Q: What does DFT-r2SCAN give for EuMg2Sb2 (space group P-3m1)?
A: The lattice parameter a is 4.701 angstrom and the length of lattice vector c is 7.661 angstrom.
As measured, it has a = 4.686, c = 7.723 Å (trigonal CaAl2Si2-type, 300 K, powder XRD).

Q: What does PBE+D3 give for rutile manganese difluoride (remark: D3 may have made this false)?
A: The lattice parameter a is 4.890 angstrom and the length of lattice vector c is 3.312 angstrom.
Experimentally, it has a = 4.873, c = 3.31 Å (tetragonal, distorted rutile).